First-principles data

* Ge (P-3m1), Si substituting for Ge, under -2% of biaxial strain in the (0001) plane, 1 in 36: HSE06 calculated widest band gap in the vicinity of the Fermi level 0.641 eV, calculated E_gap (HOMO-LUMO) 0.641 eV
* SnSi2Ge3 (Imm2): HSE06@PBE calculated band gap 0.82 eV
* HfGeZrTiO8 (I-4): SevenNet-0+D3(BJ) (machine-learned potential) Debye temperature from elastic constants 434.6 K
* GeSiN2 (I-42d): LDA mean atomic volume 11.7 A^3/atom
* W3MoSi8 (P2/m), In substituting for Si (site 1 of 4), 6.25% In: PBEsol (remark: doubtful) DOS near EF (about ±0.4 eV) 0.187 states/eV per atom
* (11-20)-oriented silver indium telluride surface (R3m), 4.4 Å thin film: PBEsol E_vac − E_CBM 3.96 eV
* lead(II) oxide (P4/nmm), two-dimensional crystal, 1-layer: HSE06@PBE E_vac − E_VBM 5.38 eV
* Hf2CN (P4/mmm), neutral vacancy on the hafnium sublattice (V(Hf)) (next to 2 C and 4 N), 32-atom supercell: r²SCAN mean radial displacement of the defect's first coordination shell (positive outward) 0.111 angstrom, maximum host-atom displacement 0.116 angstrom
* Zn6AsP2Br3 (P2): PBEsol mean bond length at the As site for 4-fold coordination 2.477 angstrom, mean bond length at the P site for 4-fold coordination 2.299 angstrom
* tungsten dioxide (P63/mmc), two-dimensional crystal, 4 monolayers: PBE0@PBE E_vac − E_VBM 6.84 eV
* SnGeBi4Te8 (C2/m): r2SCAN+rVV10 a 28.24 angstrom, unit cell dimension b 4.374 angstrom, unit cell dimension c 7.593 angstrom, density 7.284 g cm⁻³, mean nearest-neighbor separation 3.045 angstrom, interaxial angle β in the conventional cell 95.29 degrees
* CdInAlO4 (Imma), neutral Al vacancy, 28-atom cell, from the pure elements: PBEsol formation enthalpy 11.60 eV
* MnNiTe2 (P-3m1): MACE-MPA-0 (machine-learned potential) mean atomic volume 20.8 A^3/atom
* (100)-oriented TaNbN2 surface (Imm2), 5.9 Å thin film: PBE DOS near EF (about ±0.2 eV) 0.628 states/eV per atom
* (100)-oriented η2-AlCu surface (C2/m), 6.0 Å thin film: revPBE WF 4.12 eV
* MoReS4 (Pm), two-dimensional crystal, 1-layer: PBE+D3(BJ) cleavage energy 0.58 J m⁻²
* Hf2Sn2Se3STe4, two-dimensional crystal: PBE mean nearest-neighbor separation 2.721 angstrom, thickness d from the bottommost to the topmost atom 3.722 angstrom, a 7.718 angstrom, unit cell dimension b 13.82 angstrom, mean bond length at the Se site for 3-fold coordination 2.747 angstrom, mean bond length at the S site for 3-fold coordination 2.619 angstrom
* zabuyelite (Li2CO3) (C2/c), (001) surface, 11.2 Å film: PBE0@PBE calculated band gap 7.62 eV [observed: bulk Li2CO3 (C2/c): optical gap = 7.5 eV (roughly, between 7.1 and 7.6 eV by the onset's assumed shape, at 295 K, by reflection electron energy loss spectroscopy)]
* BiSb3SeTe5 (Cm): PET-MAD-S 1.6+D3(BJ) (machine-learned potential) K0 28 GPa
* FeNiB2 (Amm2), (010) surface, 5.7 Å film: PBEsol E_surf 3.29 J m⁻²
* ZrCo6Ge6 (P-31m), Bi substituting for Ge (site 3 of 3), 1 in 18: PBE a 5.103 angstrom, unit cell dimension c 7.839 angstrom, average distance from the dopant site to its 6 nearest neighbors 2.577 angstrom, change in cell volume per atom 2.352 %
* Cd4Te3Se (P-43m): bond-order (force field) mean atomic volume 32.3 A^3/atom
* (110)-oriented Nb2Cr2CN surface (P4mm), 6.4 Å thin film: SevenNet-0 (machine-learned potential) E_surf 2.02 J m⁻²
* Ga2SeS (P-6m2), Si substituting for Ga (next to 1 Ga and 3 S), 1 in 16: PBE+D3 (remark: doubtful: it includes the strain energy of another functional's geometry) substitutional energy 1.68 eV
* AlB3P4 (P-43m): LDA mean atomic volume 13.4 A^3/atom
* magnesium metavanadate (C2/m), neutral hydrogen interstitial (H(i)), 27-atom supercell: LDA calculated widest band gap in the vicinity of the Fermi level 2.381 eV, calculated E_gap (HOMO-LUMO) 0.053 eV
* Zn3S2Se (I-4m2), biaxially strained by -1.5% in the (001) plane: HSE06@PBE calculated widest band gap in the vicinity of the Fermi level 2.935 eV, calculated E_gap (HOMO-LUMO) 2.935 eV
* La5Sb3 (P63/mcm), neutral hydrogen interstitial (H(i)), 32-atom supercell, La-rich conditions: PBE (remark: doubtful: it includes the strain energy of another functional's geometry) formation enthalpy -1.08 eV
* SnPb2S3 (I4/mmm): PBE mean atomic volume 26.4 A^3/atom
* cadmium chloride (C2/m), gallium replacing cadmium (Ga(Cd)), sublattice concentration 1/12: rev-vdW-DF2 total spin moment per cell 1 Bohr magnetons, largest single-site spin moment (m_max) 0.391 Bohr magnetons
* In2PAs (Pmm2): PBEsol a 4.234 angstrom, unit cell dimension b 4.234 angstrom, unit cell dimension c 17.92 angstrom
* (11-20)-oriented WC-type niobium nitride surface, 4.4 Å thin film: PBE (remark: doubtful: it includes the strain energy of another functional's geometry) E_surf 2.91 J m⁻²